DFT results

fcc Ti; r2SCAN meta-GGA; elastic stiffness coefficient c44: 66.38 GPa; polycrystalline Poisson's ratio ν (Hill average): 0.345; vL (polycrystal): 6.027 km/s; aggregate shear-wave velocity VS: 2.934 km/s; θD from the mean sound velocity: 379.1 K; vs expt.: Ti (P63/mmc): longitudinal speed of sound = 6100 m/s (298 K), transverse speed of sound = 3.125 km/s (polycrystal, 295 K); Ti (hcp, P63/mmc): Debye temperature = 420 K (determined near 4 K); Ti (α (hcp), P63/mmc): Poisson's ratio = 0.33 (293 K)
CoPd4Ni2Cu [P4mm]; PET-OMat-S (machine-learned potential); elastic stiffness coefficient c44: 97.93 GPa; polycrystalline Poisson's ratio ν (Hill average): 0.327; vL (polycrystal): 4.907 km/s; aggregate shear-wave velocity VS: 2.487 km/s; θD from the mean sound velocity: 350.1 K
In8As7Sb [P-4m2]; PET-OMAD-S (machine-learned potential); elastic stiffness coefficient c44: 33.23 GPa; polycrystalline Poisson's ratio ν (Hill average): 0.292; empirically estimated Vickers hardness: 3.700 GPa; vL (polycrystal): 3.859 km/s; aggregate shear-wave velocity VS: 2.092 km/s; θD from the mean sound velocity: 226.2 K
Zr3B2 [P4/mbm]; PET-OMat-S (machine-learned potential); elastic stiffness coefficient c44: 79.19 GPa; polycrystalline Poisson's ratio ν (Hill average): 0.297; vL (polycrystal): 5.841 km/s; aggregate shear-wave velocity VS: 3.137 km/s; θD from the mean sound velocity: 421.4 K
Fe3As [Pm-3n]; DFT (PBEsol); elastic stiffness coefficient c44: 58.79 GPa; maximum local spin moment: 2.277 μB; polycrystalline Poisson's ratio ν (Hill average): 0.304; vL (polycrystal): 5.833 km/s; aggregate shear-wave velocity VS: 3.093 km/s; θD from the mean sound velocity: 454.0 K
BaSrSbCl [R3m]; SevenNet-0 (machine-learned potential); elastic stiffness coefficient c44: 25.39 GPa; polycrystalline Poisson's ratio ν (Hill average): 0.326; vL (polycrystal): 3.740 km/s; aggregate shear-wave velocity VS: 1.901 km/s; θD from the mean sound velocity: 187.8 K
CaGdPTe [R3m]; SevenNet-0 (machine-learned potential); elastic stiffness coefficient c44: 32.18 GPa; polycrystalline Poisson's ratio ν (Hill average): 0.271; vL (polycrystal): 4.160 km/s; aggregate shear-wave velocity VS: 2.332 km/s; θD from the mean sound velocity: 254.4 K
Ba3NaMg4 [P4/mmm]; PET-MAD-S 1.6 (machine-learned potential); elastic stiffness coefficient c44: 10.61 GPa; polycrystalline Poisson's ratio ν (Hill average): 0.279; vL (polycrystal): 3.057 km/s; aggregate shear-wave velocity VS: 1.692 km/s; θD from the mean sound velocity: 166.0 K
WNi4Al3 [I4/mmm]; PET-OMat-S (machine-learned potential); elastic stiffness coefficient c44: 97.67 GPa; polycrystalline Poisson's ratio ν (Hill average): 0.326; vL (polycrystal): 5.682 km/s; aggregate shear-wave velocity VS: 2.889 km/s; θD from the mean sound velocity: 414.4 K
ZrSi2 [P6222]; PET-OMat-S (machine-learned potential); elastic stiffness coefficient c44: 63.18 GPa; polycrystalline Poisson's ratio ν (Hill average): 0.236; vL (polycrystal): 6.770 km/s; aggregate shear-wave velocity VS: 3.977 km/s; θD from the mean sound velocity: 512.7 K; vs expt.: ZrSi2 (Cmcm): Poisson's ratio = 0.22, Debye temperature = 678 K
Sc2NiIn8 [P4/mmm]; MACE-MPA-0 (machine-learned potential); elastic stiffness coefficient c44: 23.30 GPa; polycrystalline Poisson's ratio ν (Hill average): 0.322; vL (polycrystal): 3.639 km/s; aggregate shear-wave velocity VS: 1.863 km/s; θD from the mean sound velocity: 220.4 K
SrAuBi [P63/mmc]; r2SCAN meta-GGA; elastic stiffness coefficient c44: 18.99 GPa; polycrystalline Poisson's ratio ν (Hill average): 0.279; vL (polycrystal): 2.967 km/s; aggregate shear-wave velocity VS: 1.643 km/s; θD from the mean sound velocity: 175.3 K